DFT (PBEsol) gives CdHgSTe [#156] a bulk modulus B of 48 GPa.

GFN1-xTB (tight binding) predicts that Si6CSn3Ge2 [#8] has a bulk modulus B of 99 GPa.

MACE-MPA-0 (machine-learned potential) predicts that Nb4InC3 [#194] has a bulk modulus B of 226 GPa.

PET-MAD-S 1.6 (machine-learned potential) predicts that Y3ScCu4 [Im-3m] has a bulk modulus B of 73 GPa.

DFT (PBEsol) gives ScYO3 [#155] a bulk modulus B of 164 GPa.

MACE-MPA-0 (machine-learned potential) predicts that In4Ga2P3Sb3 [Pmm2] has a bulk modulus B of 53 GPa.

PET-MAD-S 1.6 (machine-learned potential) gives ScInN2 [I41/amd] a bulk modulus B of 194 GPa.

DFT (r2SCAN) predicts that VCoSi [#216] has a bulk modulus B of 209 GPa.

PET-OMat-S+D3(BJ) (machine-learned potential) predicts that In3GaSe2S2 [#6] has a bulk modulus B of 29 GPa.

MACE-MPA-0 (machine-learned potential) gives PtPd3Ge2Si2 [#6] a bulk modulus B of 131 GPa.

MACE-MPA-0 (machine-learned potential) gives BeZnO2 [#31] a bulk modulus B of 156 GPa.

DFT (LDA) gives ScGaIn2O6 [#146] a bulk modulus B of 195 GPa.

In experiments on MgSiO3 (enstatite, orthorhombic pyroxene), the bulk modulus is 107.8 GPa (298 K, adiabatic, isotropic average). DFT (PBEsol) gives MgSiO3 [C2/m] a bulk modulus B of 171 GPa.

PET-OMat-S (machine-learned potential) gives Pd2Co3NiO6 [#12] a bulk modulus B of 169 GPa.

Measurements on LaGaO3 (Pnma) find a bulk modulus of 165 GPa (second-order Birch-Murnaghan fit to published V-P data). DFT (PBE) gives rhombohedral LaGaO3 [R-3c] a bulk modulus B of 161 GPa.

PET-MAD-S 1.6 (machine-learned potential) gives AuCuSn2 [#164] a bulk modulus B of 82 GPa.